Simulation summary

formula & symmetry & method & result & lab value \\
\hline
HgSnGeO & R3m & DFT-r2SCAN & volumetric mass density 7.077 g/cm^3; average nearest-neighbor distance 2.256 Å; unit cell dimension a 4.166 Å; c-axis length 19.10 Å; Ge-site bond length averaged over the 4 nearest neighbours 2.565 Å & - \\
WNbS2Se2 & P-6m2 & PBE+D3(BJ) & volumetric mass density 7.193 g/cm^3; average nearest-neighbor distance 2.501 Å; unit cell dimension a 3.274 Å; c-axis length 12.40 Å; Nb-site bond length averaged over the 6 nearest neighbours 2.568 Å & - \\
Fe & Fm-3m & DFT (LDA) & volumetric mass density 9.633 g/cm^3; average nearest-neighbor distance 2.388 Å; unit cell dimension a 3.377 Å; d$_{min}$(Fe–any atom) 2.388 Å & Fe (bcc, Im-3m): density 7.9 g/cm³ (298 K) \\
SrPd & Cmcm & DFT-r2SCAN & volumetric mass density 5.911 g/cm^3; average nearest-neighbor distance 2.981 Å; unit cell dimension a 4.248 Å; b lattice parameter 11.34 Å; c-axis length 4.527 Å; Pd-site bond length averaged over the 9 nearest neighbours 3.113 Å & a = 4.19, b = 11.31, c = 4.52 Å (on the paper's own axes) \\
Ta$_{2}$Mo$_{2}$Se$_{5}$Te$_{3}$ & P3m1 & PBE+D3(BJ) & volumetric mass density 8.389 g/cm^3; average nearest-neighbor distance 2.631 Å; unit cell dimension a 3.408 Å; Mo-site bond length averaged over the 6 nearest neighbours 2.592 Å & - \\
AsGaAlP3 & Imm2 & DFT-PBE & volumetric mass density 3.281 g/cm^3; average nearest-neighbor distance 2.413 Å; unit cell dimension a 3.960 Å; b lattice parameter 3.982 Å; c-axis length 16.98 Å; As-site bond length averaged over the 4 nearest neighbours 2.527 Å & - \\
ScAl & Fd-3m & DFT-r2SCAN & volumetric mass density 3.097 g/cm^3; average nearest-neighbor distance 2.926 Å; unit cell dimension a 6.757 Å; Sc-site bond length averaged over the 8 nearest neighbours 2.926 Å & - \\
Sn4TiS2Se8 & P3m1 & rev-vdW-DF2 & volumetric mass density 5.429 g/cm^3; average nearest-neighbor distance 2.671 Å; unit cell dimension a 3.774 Å; c-axis length 30.21 Å; Ti-site bond length averaged over the 6 nearest neighbours 2.564 Å & - \\